First-principles data

Formula	Symmetry	System	observed	Functional	Remark	top zone-centre optical mode [cm⁻¹]
In2Al3N5	I-4m2	on the lattice of In2Ga3N5	-	DFT-PBEsol	without LO-TO splitting	706
chalcopyrite SnCdSb<sub>2</sub>	-	-1.2% isotropic strain within the (100) plane	-	PET-MAD-S 1.6+D3(BJ) (machine-learned potential)	without LO-TO splitting	189
GeBiTe2Se	C2	+1% biaxial strain in the (001) plane	-	HSE06+D3(BJ)	without LO-TO splitting	312
1T-TaS2	P-3m1	+2.4% biaxial strain in the (0001) plane, other dimensions held	unstrained TaS2 (2H, P63/mmc): highest zone-centre phonon = 400 cm⁻¹ (Raman spectroscopy)	rVV10	without LO-TO splitting	347
CoNi3Pt2	P3m1	-	-	DFT-r2SCAN	without LO-TO splitting	278
Pb2HgSn3Se6	C2/m	-2% uniaxial strain along [010]	-	DFT-r2SCAN	without LO-TO splitting	180
InAuGeO<sub>4</sub>	I-4, tetragonal	in the AgInGeO<sub>4</sub> lattice	-	MACE-MPA-0 (machine-learned potential)	without LO-TO splitting	725
GaScCdSe<sub>2</sub>Te<sub>2</sub>	C2, monoclinic	-	-	DFT-r2SCAN	without LO-TO splitting	278
CdI2-type VI<sub>2</sub>	P-3m1, trigonal	-	-	MACE-MPA-0+D3(BJ) (machine-learned potential)	without LO-TO splitting	213
ordered HgS<sub>0.25</sub>Se<sub>0.5</sub>Te<sub>0.25</sub>	Pmm2, orthorhombic	in the Cd<sub>4</sub>SSe<sub>2</sub>Te lattice	-	DFT-PBEsol	without LO-TO splitting	231
ordered Mg<sub>0.125</sub>Cd<sub>0.25</sub>Zn<sub>0.625</sub>S	P3m1, trigonal	-	-	DFT-PBEsol	without LO-TO splitting	394
stannite HgCu<sub>2</sub>SiTe<sub>4</sub>	-	+1% isotropic strain within the (110) plane	-	DFT-r2SCAN	without LO-TO splitting	345
ordered Cd<sub>0.5</sub>Hg<sub>0.25</sub>Zn<sub>0.25</sub>Se	R3m, rhombohedral	-	-	PET-MAD-S 1.6 (machine-learned potential)	without LO-TO splitting	218
SrCa3O4	Pm-3m	+1% biaxial strain in the (001) plane	-	DFT-r2SCAN	without LO-TO splitting	413
C<sub>2</sub>F<sub>6</sub>S	P2<sub>1</sub>/m, monoclinic	P = 2 GPa	-	HSE06+D3(BJ)	without LO-TO splitting	1890
Ga<sub>2</sub>Zn<sub>2</sub>Pt<sub>2</sub>Mg	R-3m, rhombohedral	-	-	PET-MAD-S 1.6 (machine-learned potential)	without LO-TO splitting	284
Sb₂STeSe	P2/m	-	-	r2SCAN+rVV10	without LO-TO splitting	217
RbWF6	R-3	on the lattice of RbCrF6	-	DFT-PBEsol	without LO-TO splitting	681
ordered HgSe<sub>0.5</sub>Te<sub>0.5</sub>	I-42d, tetragonal	-	-	Stillinger-Weber (force field)	without LO-TO splitting	207
L21 AlCo<sub>2</sub>Nb	-	shear strain of +1.5% between the [001] and [110] directions	-	DFT-r2SCAN	without LO-TO splitting	331
ZnHgCdBeS<sub>4</sub>	Pm, monoclinic	-	-	DFT-r2SCAN	without LO-TO splitting	501
AlGa<sub>2</sub>N<sub>3</sub>	P3m1, trigonal	P = 10 GPa	-	DFT-PBEsol	without LO-TO splitting	791
B2 AlCo	Pm-3m, cubic	-	-	AM05	without LO-TO splitting	346
MgZnSSe	P4/mmm	-	-	WC	without LO-TO splitting	275